Calculated properties

CaZr$_2$IrO$_8$ [Cmmm] by r²SCAN -> cell volume per atom 12.8 Å³ per atom
Sr3NdTi4O12 [Pm] by r2SCAN+U -> cell volume per atom 11.9 Å³ per atom
YZr$_2$Pb [Cmcm] by r²SCAN -> cell volume per atom 26.2 Å³ per atom
SrBiFeTiO6 [R3] by r2SCAN+U -> cell volume per atom 12.4 Å³ per atom
KAgScTe$_3$ [P2$_1$/m] by r2SCAN+rVV10 -> cell volume per atom 30.9 Å³ per atom
Fr$_3$AuSi$_4$ [Pmmn] by r²SCAN -> cell volume per atom 37.1 Å³ per atom
Ca$_6$Sn$_2$P [P-62m] by r²SCAN -> cell volume per atom 29.7 Å³ per atom
Na$_2$PbZnF$_8$ [Cmmm] by r²SCAN -> cell volume per atom 14.1 Å³ per atom
CrV3Se8 [R-3m] by r2SCAN+rVV10 -> cell volume per atom 20.8 Å³ per atom
Ti$_2$CoPdCu$_2$Al$_2$ [P-4m2] by r²SCAN -> cell volume per atom 13.6 Å³ per atom
ScHfZn4 [F-43m] by r²SCAN -> cell volume per atom 16.3 Å³ per atom
Pb$_2$As$_2$Po$_5$ [P-3m1] by r2SCAN+rVV10 -> cell volume per atom 32.5 Å³ per atom
KSrIrO3 [C2/m] by r²SCAN -> cell volume per atom 16.3 Å³ per atom
La$_2$AgZn$_4$Si$_3$ [P-4m2] by r²SCAN -> cell volume per atom 19.0 Å³ per atom
LiCePa$_2$Se$_4$ [P2/m] by r²SCAN -> cell volume per atom 24.8 Å³ per atom
K2Pt(CN)4 [Pccn] by r²SCAN -> cell volume per atom 19.8 Å³ per atom [experimental value: volume = 19.88 Å³/atom (diffraction)]
Ba$_6$Sb$_3$O [Cmc2$_1$] by r2SCAN+rVV10 -> cell volume per atom 43.7 Å³ per atom
Mg$_2$Pt$_5$Sb [Pbam] by r²SCAN -> cell volume per atom 15.9 Å³ per atom
MgFe$_2$Br$_8$ [C2/m] by r2SCAN+U+rVV10 -> cell volume per atom 30.3 Å³ per atom
C$_{30}$H$_{20}$Co$_2$N$_6$O$_8$ [P-1] by r2SCAN+rVV10 -> cell volume per atom 9.7 Å³ per atom
Ag$_2$ScInSe$_4$ [I-4] by r2SCAN+rVV10 -> cell volume per atom 27.4 Å³ per atom
Mn$_4$Rh$_8$Ga$_3$Ge [R-3m] by r²SCAN -> cell volume per atom 13.7 Å³ per atom
Tm$_3$Ni$_6$Al$_2$ [Im-3m] by r²SCAN -> cell volume per atom 15.3 Å³ per atom
K2NpBr6 [P-31m] by r2SCAN+rVV10 -> cell volume per atom 38.5 Å³ per atom